- Ca₃SeC₃ [P6̄m2]: HSE06 hybrid DFT theoretical band gap 1.93 eV
- beta-Ca₃N₂: PBEsol+D3(BJ) theoretical band gap 0.82 eV [measured: Ca3N2 (α, anti-bixbyite, Ia-3): band gap 1.55 eV]
- Zn2TaN3 [Cmc21]: vdW-DF-cx theoretical band gap 2.39 eV [measured: Zn2TaN3 (alloy, P63mc): band gap 2.4 eV (film, UV-Vis absorption)]
- Mo₂CoB₂ (100) surface [Immm], slab thickness = 11.0 Å: DFT-LDA theoretical band gap 0.00 eV